Simulation summary

Within LDA, Ni replacing Ag (Ni_Ag) in BaAgSb (P63/mmc) (1 in 8) (remark: doubtful: the moment doesn't fit the electron count, so bands are partly filled on this k-mesh) is found to have a net spin moment of the cell of 0.555 μB and a largest spin moment on one atom of 0.296 μB.
Nb3W2Mo (P4mm) was studied in PET-OMAD-S (machine-learned potential), where its formation energy equals -0.1 eV per atom.
Within SG4, a neutral W-on-Ru antisite (next to 8 Ru, 2 Ta and 2 W) in TaWRu6 (P4/mmm) (32-atom cell) is found to have a density of states within about 0.4 eV of the Fermi level of 1.013 states/eV per atom.
Co replacing Ru (Co_Ru) in RuGa2 (Fddd) (1 in 16) was studied in PBEsol (remark: doubtful: the moment doesn't fit the electron count, so bands are partly filled on this k-mesh), where its net spin moment of the cell equals 0.819 μB and its largest spin moment on one atom equals 0.389 μB.
Within HSE06, a (110) slab of MgYPt2 (about 7 Å thick) is found to have a work function of 3.8 eV.
A neutral C interstitial in Zr4C3Si (P63/mmc) (64-atom cell) was studied in PBEsol, where its density of states within about 0.4 eV of the Fermi level equals 0.239 states/eV per atom.
Within mBEEF, a neutral Se vacancy (V_Se) (site 5 of 6) in ZrSn4S4Se6 (P3m1) (45-atom cell) (remark: doubtful: the moment doesn't fit the electron count, so bands are partly filled on this k-mesh) is found to have a net spin moment of the cell of 1.759 μB and a largest spin moment on one atom of 0.415 μB.
Within r²SCAN+D3(BJ), Cl replacing S (Cl_S) (site 4 of 4) in Zr2TiVS8 (P2/m) (1 in 16) is found to have a lattice constant a of 6.162 Å, a lattice constant b of 3.555 Å, a lattice constant c of 11.49 Å, a mean distance from the doped site to its 3 nearest neighbours of 2.597 Å and a change in volume per atom of 2.222 %.
Pt4Zn3Au (Fmm2) was studied in PET-OMAD-S (machine-learned potential), where its volume equals 15 Å³ per atom.
Within PBEsol, As substituting for Se (site 2 of 3) in Cd7Se6Te (I-4m2) (1 in 12) (remark: doubtful) is found to have a net spin moment of the cell of 0.405 μB and a largest spin moment on one atom of 0.131 μB.
The (001) facet of CsAuSe3 (C2/c) (10.6 Å film) was studied in r2SCAN, where its electron affinity equals 3.4 eV.
Within r2SCAN, Mg replacing In (Mg_In) in In2MnTeO8 (Cmmm) (1 in 4) is found to have a lattice constant a of 6.520 Å, a lattice constant b of 6.854 Å, a lattice constant c of 6.135 Å, a mean distance from the doped site to its 6 nearest neighbours of 2.084 Å and a change in volume per atom of -2.387 %.
Ir4Rh6NiPt3 (P1) was studied in HSE06, where its volume equals 14 Å³ per atom.
Si replacing Al (Si_Al) in ordered CaGa0.5Al0.5 (Cmcm) (1 in 8) was studied in HSE06, where its density of states within about 0.4 eV of the Fermi level equals 0.471 states/eV per atom.
Experimentally, ScCuO2 (R-3m) has a volume of 12.75 Å³/atom (diffraction). delafossite ScCuO2 (R-3m) was studied in PBEsol, where its volume equals 13 Å³ per atom.
The (100) facet of RbSrCl2Br (P4/mbm) (3.8 Å film) was studied in GW (G0W0@r²SCAN) (remark: doubtful), where its calculated band gap equals 7.7 eV.
Within PBEsol, Ga substituting for Zr in ZrS3 (P21/m) (1 in 8) is found to have a net spin moment of the cell of 1 μB and a largest spin moment on one atom of 0.228 μB.
Ir2BiO6 (P-31m) was studied in PBEsol (remark: not the ground state), where its density of states within about 0.4 eV of the Fermi level equals 0.626 states/eV per atom, its spin polarisation near the Fermi level equals -16.56 % and its largest spin moment on one atom equals 0.480 μB.
Within HSE06, a neutral Ge vacancy (V_Ge) in La2GeMoO8 (I-4) (48-atom cell) is found to have a calculated widest gap near the Fermi level of 2.415 eV, a calculated gap between filled and empty levels of 2.415 eV, a net spin moment of the cell of 4 μB and a largest spin moment on one atom of 0.819 μB.
SrSeO4 (I41/a) was studied in GW (G0W0@r²SCAN), where its calculated band gap equals 7.0 eV.
Within optB88-vdW, Co2Pt5Ni5 (C2/m) is found to have a density of states within about 0.4 eV of the Fermi level of 1.334 states/eV per atom, a spin polarisation near the Fermi level of -41.20 % and a largest spin moment on one atom of 1.824 μB.
Within PBEsol, the (001) surface of Cu4MnTe4 (I-42m) (11.8 Å film) is found to have a surface energy of 0.6 J/m².
Al substituting for Si in TiPdSi (Pnma) (1 in 8) was studied in AM05, where its calculated gap between filled and empty levels equals 0.000 eV.
A neutral Ag vacancy in Pd3AgCu2 (P4/mmm) (24-atom cell) was studied in r2SCAN, where its mean outward shift of the defect site's first shell of neighbours equals -0.036 Å and its largest shift of a host atom equals 0.054 Å.
In experiments on AgGaSe2 (Pna21), the band gap is 1.83 eV (nanostructure, UV-vis absorption edge extrapolation). Within r²SCANh, AgGaSe2 (Pna21) is found to have a calculated band gap of 1.5 eV.
The (001) facet of scheelite-type ScVO4 (I41/a) (7.9 Å film) was studied in PBEsol, where its ionization energy equals 7.8 eV.
Cd replacing Ag (Cd_Ag) in CrAg3Se4 (P-43m) (8.33% Cd) was studied in r²SCAN+rVV10, where its density of states within about 0.4 eV of the Fermi level equals 0.489 states/eV per atom, its spin polarisation near the Fermi level equals 36.06 %, its net spin moment of the cell equals 5.747 μB and its largest spin moment on one atom equals 2.249 μB.
A neutral O vacancy (V_O) (site 2 of 3) in KTaO3 (Cmmm) (40-atom cell) was studied in PBEsol (remark: doubtful: the moment doesn't fit the electron count, so bands are partly filled on this k-mesh), where its net spin moment of the cell equals 1.124 μB and its largest spin moment on one atom equals 0.065 μB.
Rh7In3 (C2/m) was studied in r2SCAN, where its shortest distance between two atoms equals 2.662 Å.
The (010) surface of La2InGe (Amm2) (13.9 Å film) was studied in PBEsol, where its density of states within about 0.2 eV of the Fermi level equals 1.037 states/eV per atom.
Within vdW-DF3-opt1, Ta2Pd9Au (P4/mmm) is found to have a density of states within about 0.4 eV of the Fermi level of 0.308 states/eV per atom.
The (010) facet of double perovskite Ca2MgWO6 (8.3 Å film) was studied in PBEsol, where its ionization energy equals 5.6 eV.